InAlSe3 (space group R3m)
functional: G0W0 from r2SCAN
lowest direct QP gap from one-shot GW starting from r2SCAN: 2.22 eV
G₀W₀/r²SCAN gap difference Eg(direct) − Eg(fundamental): 0.02 eV

CrO3 (space group Ama2)
functional: r2SCAN
average volume per atom: 14.7 Å3/atom
measured: volume 14.71 Å³/atom (diffraction)

CaMg3SiN4 (space group I41/a)
functional: r2SCAN
computed EP at the smallest direct gap: 0.00 eV

rhombohedral Na2TiWO6 (space group R3, No. 146)
functional: PBE
average volume per atom: 11.6 Å3/atom

monoclinic Ba2CaNiPd (space group C2/m, No. 12)
functional: r2SCAN
average volume per atom: 33.3 Å3/atom

tetragonal Na2PbSeBr2 (space group I4/mmm, No. 139)
functional: optB86b-vdW
average volume per atom: 27.8 Å3/atom

Mg2In (space group I41/amd)
functional: PBEsol
magnetization M: 0.00 μB per atom

antifluorite sodium telluride
functional: r2SCAN+rVV10
ΔHf: -1.11 eV atom⁻¹
measured: formation enthalpy -353 kJ/mol (cubic, 298 K)

NiAs-type CuSn (space group P6_3/mmc, No. 194)
functional: PBEsol
theoretical density: 8.28 g/cm3
N(EF): 0.32 per eV per atom

TaAu4 (space group I4/mmm)
functional: r2SCAN
magnetization M: 0.00 μB per atom

tetragonal TiSiPo (space group P4/nmm, No. 129)
functional: r2SCAN+rVV10
average volume per atom: 21.6 Å3/atom

monoclinic YZr2TaO8 (space group P2/c, No. 13)
functional: HSE06
computed band gap: 4.99 eV

RbBS8 (space group C2)
functional: r2SCAN+rVV10
magnetization M: 0.00 μB per atom

trigonal Cd2OBr2 (space group P3m1, No. 156)
functional: HSE06
computed smallest direct band-gap energy Eg,dir: 1.71 eV

cubic CuAt (space group F-43m, No. 216)
functional: r2SCAN+rVV10
ΔHf: 0.04 eV atom⁻¹

triclinic V4MoO13 (space group P1, No. 1)
functional: r2SCAN
ΔHf: -2.37 eV atom⁻¹